Simulation summary

Formula & Symmetry & Case & Functional & Volume [A^3/atom] & expt. \\
\hline
HfMo$_4$C$_5$ & P6$_3$/mmc & - & r2SCAN & 10.7 & - \\
La2Mg2Te5 & Cmc21 & - & r2SCAN & 31.2 & - \\
La$_3$TiO$_6$ & Cmc2$_1$ & - & HSE06 & 16.0 & - \\
Ag$_4$MnO$_3$S & P1 & - & r²SCAN+rVV10 & 15.1 & - \\
anti-Th3P4-type La$_4$Sb$_3$ & - & - & r²SCAN+rVV10 & 32.4 & volume 31.89 Å³/atom (diffraction) \\
MnCu$_4$C$_2$S$_2$ & P1 & - & r²SCAN+rVV10 & 14.4 & - \\
NbOF & R$\bar{3}$ & - & r2SCAN & 14.1 & - \\
FeBr2 & Pbcn & - & r²SCAN+U+rVV10 & 24.5 & FeBr2 (P-3m1): volume 25.63 Å³/atom (293 K, diffraction) \\
Ti2W8Mn5 & P42/mnm & - & r2SCAN & 14.8 & - \\
Cr5Si3 & F222 & - & r2SCAN & 13.1 & Cr5Si3 (I4/mcm): volume 12.18 Å³/atom (diffraction) \\
Sr3Nb2CS4 & P2/c & - & r²SCAN+rVV10 & 22.5 & - \\
In$_2$Ta$_2$O$_5$ & C2/m & - & r2SCAN & 21.5 & - \\
PdTiO$_4$ & Cmmm & - & HSEsol & 10.1 & - \\
FeSi$_3$P$_5$ & P1 & - & r²SCAN+rVV10 & 15.7 & - \\
CuNiF8 & Imm2 & - & r2SCAN & 10.9 & - \\
CuB2O4 & I-42d & - & r²SCAN+U+rVV10 & 8.8 & volume 8.90 Å³/atom (diffraction) \\
SnSiF & P1 & no spin & r²SCAN+rVV10 & 21.2 & - \\
La$_3$Y$_2$Si$_5$ & Cmcm & - & r2SCAN & 24.4 & - \\
Fr2CsScF6 & Fm-3m & - & r2SCAN & 22.7 & - \\
Sc3GaN4 & P2/m & - & r2SCAN & 11.5 & - \\
La5YGe4 & Cc & - & r2SCAN & 29.9 & - \\
Fe$_2$Ir$_4$ZnAl & P4/mmm & - & r2SCAN & 13.5 & - \\
RuSi$_3$ & C2/m & - & r2SCAN & 14.6 & - \\
ScV$_2$O$_6$ & Cm & - & r²SCAN+U+rVV10 & 12.8 & - \\